* ordered LiTa0.5Nb0.5O3 [R-3], (11-20) facet, 10.4 Å thin film: PBE surface energy 0.83 J/m²
* Ag2MgGeTe4 [Ama2]: PBEsol density 5.498 g/cm³, mean distance to the nearest neighbour 2.666 Å, lattice constant a 8.976 Å, lattice constant b 8.923 Å, lattice constant c 12.42 Å, mean distance from Te to its 4 nearest neighbours 2.726 Å
* Ta3W3Al2 [R32], silicon-on-aluminum substitution, 25% Si doping: PBEsol (remark: doubtful) density of states within about 0.4 eV of the Fermi level 0.606 states/eV per atom
* TiNiGe [Pnma], (010) facet, 7.4 Å thin film: PBEsol work function 4.47 eV
* ordered In0.5Ga1.5O3 [R3], neutral indium-on-gallium antisite defect (site 2 of 3), 40-atom supercell: HSE06@PBE calculated widest gap near the Fermi level 3.790 eV, calculated gap between filled and empty levels 3.790 eV [measured: In0.5Ga1.5O3 (alloy, monoclinic beta-Ga2O3 type (dominant), C2/m): band gap = 4.55 eV (film)]
* rock salt NaBr [Fm-3m], selenium-on-bromine substitution, 1/16 substitution: PBE lattice constant a 6.041 Å, mean distance from the doped site to its 6 nearest neighbours 3.036 Å, change in volume per atom 0.279 %
* ordered CrP0.5As0.5 [Pmn2_1]: PBEsol formation energy -0.41 eV per atom
* MnB2 [P6/mmm], neutral interstitial nitrogen atom, boron-rich, 24 atoms/cell: PET-OMat-S (machine-learned potential) formation energy 4.44 eV
* In2AlPAs2 [Cm]: LDA shortest distance between two atoms 2.344 Å
* C49 TiSi2 [Cmcm], (001) surface, 8.9 Å film: revPBE density of states within about 0.2 eV of the Fermi level 0.344 states/eV per atom
* Si2CGe [Pmn2_1]: GFN1-xTB (tight binding) density of states within about 0.4 eV of the Fermi level 0.062 states/eV per atom
* ZrMoN2 [P-6m2], Hf substituting for Zr, 11.1% Hf: r²SCAN density of states within about 0.4 eV of the Fermi level 0.431 states/eV per atom
* WMo2ReS8 [Pmm2], bismuth-on-molybdenum substitution (site 1 of 2), 1/4 substitution: r2SCAN+D3(BJ) density of states within about 0.4 eV of the Fermi level 0.126 states/eV per atom
* ordered LiZnAs0.25P0.75 [P-43m]: PBE volume 16.3 Å³ per atom
* ilmenite-type NaNbO3 [R-3], (10-11) surface, 4.5 Å film: PBE electron affinity 2.57 eV
* ThCr2Si2-type BaPd2As2 [I4/mmm]: SevenNet-l3i5 (machine-learned potential) volume 21.9 Å³ per atom